DFT results

According to SOGGA, CoMo (P4/mmm, no. 123) has a computed energy band gap of 0.00 eV. At the HISS level, cubic calcium zirconate shows a computed energy band gap of 5.77 eV. According to HSE03, Sc3InN4 (Cmmm) has a computed energy band gap of 1.64 eV. According to DFT-HSE06, Zr2TiV3O2 (Imm2) has a computed energy band gap of 0.00 eV. At the TASK level, delafossite copper gallium oxide (+1% biaxial strain in the (10-10) plane, other dimensions held) shows a computed energy band gap of 1.70 eV. In experiments on unstrained CuGaO2 (R-3m), the band gap is 2.55 eV (powder, optical absorption). According to HSEsol, FePdSc2 (P4/mmm, no. 123) has a computed energy band gap of 0.00 eV. At the HISS level, Ge2PtS3Se3 (Cm, no. 8) shows a computed energy band gap of 1.20 eV. According to DFT-PBEsol, PtCu3 (Pmmm) has a computed energy band gap of 0.00 eV. As measured, PtCu3 (disordered fcc (A1), Fm-3m) has a band gap of 0 eV (metallic, no gap). According to PBEsol+DMFT, delafossite O2PdRh (-3% uniaxial strain along [11-20], other dimensions held) has a computed energy band gap of 0.00 eV. When unstrained O2PdRh (R-3m) is measured, the band gap is 0 eV (metallic, no gap). At the r²SCAN-L level, F6FeRh (R-3, no. 148) shows a computed energy band gap of 0.70 eV. According to DFT (LDA), Pt3Ti5 (Cmmm, no. 65) has a computed energy band gap of 0.00 eV. At the r²SCANh level, BiI6Rh (C2, no. 5) (-0.75% uniaxial strain along [100]) shows a computed energy band gap of 1.83 eV. At the HSE06+D3(BJ) level, Pt2SSe3 (Cm) (at 2 GPa) shows a computed energy band gap of 0.00 eV. At the DFT-HSE06 level, PbS4Zn3 (P-43m, no. 215) (on the lattice of HgZn3S4) shows a computed energy band gap of 1.56 eV. At the DD-r²SCANH level, AuInTe2 (P1, no. 1) shows a computed energy band gap of 1.64 eV. According to DFT-HSE06, Ta4Al3 (P6/mmm) has a computed energy band gap of 0.00 eV.